- rhombohedral InBi₃Te₃ (space group R3m): GFN1-xTB (tight binding) (remark: without LO-TO splitting) maximum zone-center phonon frequency (no LO-TO splitting) 162 1/cm
- trigonal ordered In₀.₂₅Ga₀.₇₅Se (space group P3m1), (0001) in-plane biaxial strain of -0.5%: SevenNet-l3i5+D3(BJ) (machine-learned potential) (remark: without LO-TO splitting) maximum zone-center phonon frequency (no LO-TO splitting) 281 1/cm
- monoclinic PtCoGeSi (space group Pm): PET-OMat-S (machine-learned potential) (remark: without LO-TO splitting) maximum zone-center phonon frequency (no LO-TO splitting) 389 1/cm
- orthorhombic ZrSiO₄ (zirconium silicate) (space group Cmmm): DFT-LDA (remark: without LO-TO splitting) maximum zone-center phonon frequency (no LO-TO splitting) 851 1/cm; vs lab value: ZrSiO4 (zircon, tetragonal, I41/amd): highest zone-centre phonon 1008 cm⁻¹ (Raman spectroscopy)
- α-titanium: PW91 (remark: without LO-TO splitting) maximum zone-center phonon frequency (no LO-TO splitting) 186 1/cm
- trigonal Cs₂TlPb₃I₉ (space group P3̄m1): DFT (PBE) (remark: without LO-TO splitting) maximum zone-center phonon frequency (no LO-TO splitting) 120 1/cm
- Cu2InGaO4 (space group P-3m1): WC (remark: without LO-TO splitting) maximum zone-center phonon frequency (no LO-TO splitting) 729 1/cm
- CuAu-ordered GaP₀.₅As₀.₅ (space group P4̄m2): SCAN (remark: doubtful: the result may have an error that comes from the set-up or the analysis; without LO-TO splitting) maximum zone-center phonon frequency (no LO-TO splitting) 381 1/cm